First-principles data

GGA-PBEsol run on tetragonal hafnium oxide in P4_2/nmc, No. 137 finished: calculated energy gap = 4.65 eV; vs experiment: HfO2 (P21/c): band gap 5.9 eV
optB88-vdW run on 2H-Si0.5Ge0.5 finished: min. optical phonon freq. at Γ (imag. as negative) = 67.62 cm^-1